tetragonal Hf2Nb2Ga (space group I4/mmm, tetragonal) | HSE | calculated band gap 0.0 eV
trigonal KAlBiH (space group P3m1, trigonal) | r2SCAN+D3(BJ) | calculated band gap 1.2 eV
orthorhombic W2Cr3Si (space group Amm2, orthorhombic) | LDA | calculated band gap 0.0 eV
tetragonal ordered In0.5Ga0.25Al0.25S (space group I-4, tetragonal) | evGW0@r2SCAN | calculated band gap 2.6 eV
fergusonite LaNbO4 (space group C2/c) | r2SCAN+rVV10+SOC | calculated band gap 4.3 eV [observed: optical gap = 4.35 eV (from a fit that allows for excitons, at an unstated temperature, by diffuse reflectance, on a powder)]
α-gallia (space group R-3c, rhombohedral), (10-10) plane strained biaxially by -3.6%, remaining dimensions unchanged | HISS | calculated band gap 6.7 eV [observed: unstrained Ga2O3 (α, corundum, R-3c): band gap = 5.1 eV]
orthorhombic CuAgIn4Sn4 (space group Amm2, orthorhombic) | HISS | calculated band gap 0.0 eV
monoclinic Na2Hf2O5 (space group C2/m, monoclinic), +1.5% uniaxial deformation along [100] | r²SCAN | calculated band gap 4.1 eV
cubic ScRhNiGa (space group F-43m, cubic) | HISS | calculated band gap 0.0 eV
tetragonal Mg2ZnO3 (space group I4/mmm, tetragonal), at 16 GPa | r²SCAN | calculated band gap 3.6 eV
PbS2 (space group Pnnm) | r2SCANh | calculated band gap 1.3 eV
tetragonal CaNiAgSi2 (space group I-4m2, tetragonal), in the unit cell of CaNiCuSi2 | MS-B86bl | calculated band gap 0.0 eV
tetragonal ZrCu2Ge2 (space group I4/mmm, tetragonal) | HSE | calculated band gap 0.0 eV
tetragonal silicon(IV) oxide (space group I-42d, tetragonal) | PBEsol0 | calculated band gap 8.5 eV [observed: SiO2 (phase not stated): band gap = 9.0 eV (indirect)]
tetragonal aluminum orthoarsenate (space group I41/amd, tetragonal) | DD-r2SCANH | calculated band gap 6.6 eV
tetragonal Ba4H4At3Br (space group I4mm, tetragonal) | TASK | calculated band gap 4.5 eV
monoclinic ordered Sr0.5Ca2.5Ga2As4 (space group C2, monoclinic) | HISS | calculated band gap 1.5 eV
tetragonal Cs5AgO2Te (space group P4/mmm, tetragonal) | r²SCAN | calculated band gap 1.4 eV
HfSnS2Se2 (space group P-3m1), -0.5% biaxial strain in the (0001) plane | LDA | calculated band gap 0.0 eV
cubic NbVW2 (space group Fm-3m, cubic) | rev-vdW-DF2 | calculated band gap 0.0 eV
rhombohedral ordered GaP0.25As0.5Sb0.25 (space group R3m, rhombohedral) | r2SCAN-L | calculated band gap 0.0 eV
Ta2Fe3Mn (space group R-3m) | HSE | calculated band gap 0.0 eV
NbCoSi (space group P-62m) | HISS | calculated band gap 0.0 eV
orthorhombic ordered Al0.8Ga0.2N (space group Immm, orthorhombic), -3.6% (001) biaxial strain | HSE | calculated band gap 4.5 eV